First-principles data

Formula	Space group	Case	Theory	Calculated bandgap [eV]	expt.
glaserite-type K3Na(SeO4)2	P-3m1	-	DFT-HSE06	5.96	-
rutile-type ZrO2	P42/mnm	-	r²SCAN+rVV10	4.12	ZrO2 (phase not stated): band gap 5.8 eV (indirect)
RbCuMnSe₂	I4̄m2, #119	-	DFT-HSE06	2.55	-
Ag2CuF6	P21/c	-	PBE0	3.37	-
Y₄B₃	C2/m, #12	-	DFT-r2SCAN	0.00	-
Y₂Cu₂O₅	I4₁/amd, #141	-	DFT-HSE06	2.10	-
GaTi₂TaO₈	P2/m, #10	-	DD-r²SCANH with spin-orbit coupling	4.33	-
LiCo2Al	Fm-3m	no spin	DFT-r2SCAN	0.00	-
K₂Ba₄Sr₂Cr₂ZrTiRu₄O₂₄	C2/m, #12	-	DFT-HSE06	2.02	-
LiBe₄N₃	P2₁, #4	-	DFT-HSE06	5.11	-
TiNbCrMnNi	Pm, #6	-	DFT-r2SCAN	0.00	-
zinc-blende FeAs	F-43m	-	DFT-r2SCAN	0.00	FeAs (Pnma): band gap 0 eV (metallic, no gap)
TiSnSi	P21	-	DFT-r2SCAN	0.00	-
Fe₂SBr₂	C2, #5	-	r²SCAN+rVV10	1.05	-
PbMgCd4O2(OH)6F4	Pm	-	DFT-HSE06	2.25	-
Al₄SiC₂	Pm, #6	-	DFT-r2SCAN	0.00	-
Ge₃MoN₄	P6₃, #173	-	DFT-r2SCAN	1.14	-
Zr₂Ge₃	Fdd2, #43	-	DFT-r2SCAN	0.00	-
Sc₂GaN₃	P3̄m1, #164	-	DFT-r2SCAN	1.18	-
Mg2(SO4)S	Pna21	-	r²SCAN+rVV10	4.83	-
Ba₃YInSb₄	P2₁/c, #14	-	DFT-r2SCAN	0.84	-
CuHfWS₄	Imm2, #44	-	DFT-r2SCAN	0.00	-
MgTi₂VN₄	P2/c, #13	-	DFT-r2SCAN	0.00	-
LiZr10CoPd10Pb10	C222	-	DFT-PBEsol	0.00	-
Rb₂ThIrO₆	P6₃mc, #186	-	DFT-HSE06	2.03	-
CsScGeS4	I222	-	DFT-HSE06	3.69	-
CoGaTaS₅	P2₁/m, #11	-	r²SCAN+rVV10	0.00	-
TaO2	Immm	-	DFT-HSE06	1.59	TaO2 (P42/mnm): band gap 0.3 eV (film, spectroscopic ellipsometry)
Sr4Bi6O19	I23	-	HSE06 with spin-orbit coupling	1.50	-
Sr₂RhSe₃F	Pc, #7	-	DFT-r2SCAN	0.11	-
In₂Ti₂O₇	C2/m, #12	-	DFT-HSE06	4.86	-
SrW₃	Cmcm, #63	-	DFT-r2SCAN	0.00	-